PET-MAD-S 1.6 (machine-learned potential) predicts that KBe2BO3F2 [#155] (biaxially strained by -0.75% in the (10-10) plane) has a cell volume per atom of 11.5 Å^3/atom. Measurements on unstrained KBe2BO3F2 (R32) find a volume of 11.78 Å³/atom (diffraction).
GAM gives LaMgZn2Al2 [#164] (remark: doubtful: it relaxed to a cell whose proportions differ from the given one's by over 8%) a cell volume per atom of 20.1 Å^3/atom.
HSE06 gives CaSnSb2O8 [#65] a cell volume per atom of 12.4 Å^3/atom.
HSE06 predicts that MgPt5As [#123] has a cell volume per atom of 15.7 Å^3/atom.
SOGGA11 predicts that LaScIn4 [#191] has a cell volume per atom of 26.9 Å^3/atom.
PET-OMat-S (machine-learned potential) predicts that BaMgCu2P2 [#164] has a cell volume per atom of 19.0 Å^3/atom.
HSE06 predicts that TaMo4 [#166] has a cell volume per atom of 15.9 Å^3/atom.
MS1 predicts that ordered Mg0.4Cd0.6S [#160] (biaxially strained by +0.75% in the (0001) plane) has a cell volume per atom of 24.8 Å^3/atom.
GGA-PBEsol gives dicopper tin trisulfide [#44] a cell volume per atom of 19.5 Å^3/atom. When Cu2SnS3 (Cc) is measured, the volume is 20.06 Å³/atom (293 K, diffraction).
r²SCAN gives ZrZn [#221] a cell volume per atom of 18.3 Å^3/atom. Experiment gives it a volume of 18.56 Å³/atom (diffraction).
GFN1-xTB (tight binding) predicts that AlB4N5 [#82] (under 2 GPa) has a cell volume per atom of 6.8 Å^3/atom.
GGA-PBEsol predicts that W2Au3Zn [#123] has a cell volume per atom of 15.8 Å^3/atom.
TM gives YAg2In [#139] a cell volume per atom of 20.5 Å^3/atom. As measured, YAg2In (Fm-3m) has a volume of 20.66 Å³/atom (diffraction).
rSCAN gives NbGeAs [#129] a cell volume per atom of 17.0 Å^3/atom.
BLYP gives BaSr2La [#123] (remark: doubtful: it relaxed to a cell whose proportions differ from the given one's by over 8%) a cell volume per atom of 50.1 Å^3/atom.
r2SCAN+rVV10 predicts that TaMo2Ga [#123] has a cell volume per atom of 15.9 Å^3/atom.
LDA predicts that Ta8Al2SiGe [P422] has a cell volume per atom of 16.1 Å^3/atom.
GGA-PBEsol gives TaMoPtNi [#47] a cell volume per atom of 14.4 Å^3/atom.
PET-OMAD-S (machine-learned potential) gives platinum digermanide [#58] (biaxially strained by +2% in the (001) plane) a cell volume per atom of 17.7 Å^3/atom. In the lab, unstrained PtGe2 (Pnnm) shows a volume of 17.39 Å³/atom (diffraction).
PET-OMAD-S+D3(BJ) (machine-learned potential) predicts that Mg4Hg2Te3S3 [#1] has a cell volume per atom of 27.2 Å^3/atom.
GGA-PBEsol gives Rb2AuCl [#225] a cell volume per atom of 31.7 Å^3/atom.
r2SCAN+rVV10 predicts that BiSbSSe2 [P3m1] has a cell volume per atom of 27.5 Å^3/atom.
GGA-PBEsol predicts that ordered AlAs0.8Sb0.2 [#82] ([001] axis strained uniaxially by +1.6%) has a cell volume per atom of 24.2 Å^3/atom.
MS1 gives MgTiRhGa [#216] a cell volume per atom of 15.0 Å^3/atom.
rev-vdW-DF2 predicts that Pd4Au4Ge [I4/mmm] has a cell volume per atom of 16.3 Å^3/atom.
MS-B86bl gives W3TaSi2C6 [#156] a cell volume per atom of 12.2 Å^3/atom.
GGA-PBEsol predicts that Pt3Ge [#140] has a cell volume per atom of 15.0 Å^3/atom.
BEEF-vdW predicts that AgCuSb [F-43m] (-3% biaxial strain in the (001) plane) has a cell volume per atom of 20.3 Å^3/atom.
r²SCAN gives Bi2TlO4F [#12] a cell volume per atom of 14.7 Å^3/atom.
MACE-MPA-0 (machine-learned potential) gives CuTaO3 [#12] a cell volume per atom of 14.6 Å^3/atom.
r²SCAN gives SrCO3 [R3m] (+1.5% uniaxial strain along [0001]) a cell volume per atom of 13.0 Å^3/atom. In the lab, unstrained SrCO3 (Pnma) shows a volume of 12.76 Å³/atom (diffraction).
optB88-vdW gives Mg2CdTeSe2 [P21] a cell volume per atom of 29.7 Å^3/atom.